Benchmark for Ba3Ta6Si4O26 (P-62m)

Volume: calculated: r2SCAN 14.02 Å³/atom; BEEF-vdW 14.45 Å³/atom; HSE06 14.04 Å³/atom | lab: 13.98 Å³/atom (diffraction)